First-principles data

orthorhombic H2 O5 Si2 in Cmc2$_{1}$ was studied in DD-r2SCANH, where its DD-r2SCANH minimum direct gap minus fundamental gap equals 0.05 eV.
Within DFT (r2SCAN), Cu2VO4 in I41/amd is found to have a total magnetic moment per atom of 0.14 Bohr magnetons per atom.
Ti4MoC5 in I4/m was studied in DFT (r2SCAN), where its ρ equals 5.71 g/cm3, its energy relative to competing phases equals 16 meV per atom, its atomization energy per atom equals 7.07 eV atom⁻¹ and its density of states at the Fermi level equals 0.28 per eV per atom.
rhombohedral Be3 Pt1 Ru3 V1 in R$\bar{3}$m was studied in DFT (r2SCAN), where its atomic volume equals 11.6 Å³ per atom.
As measured, Mg1 N2 Si1 (Pna21) has a smallest direct gap of 6.35 eV (film, optical transmittance). tetragonal Mg1 N2 Si1 in P4$_{1}$2$_{1}$2 was studied in hybrid DFT (HSE06), where its calculated direct band gap equals 4.94 eV.
In the lab, Li6 O6 Te1 (R-3) shows a volume of 9.69 Å³/atom (diffraction). Within DFT-PBE, rhombohedral Li6 O6 Te1 in R$\bar{3}$ is found to have an atomic volume of 10.6 Å³ per atom.
tetragonal Mn2 N1 Rh2 in I4/mmm was studied in DFT-PBE, where its ρ equals 9.21 g/cm3, its energy relative to competing phases equals 73 meV per atom, its atomization energy per atom equals 5.05 eV atom⁻¹ and its density of states at the Fermi level equals 0.95 per eV per atom.
Within DFT (r2SCAN), Heusler Rh$_{2}$MnSi is found to have a largest local moment of 3.82 μ_B, a saturation magnetisation μ_0M_s of 1.11 T, a magnitude of the spin polarisation P at the Fermi energy of 85 % and a ferromagnetic stabilization energy relative to the lowest competing magnetic order of 50 meV per magnetic atom.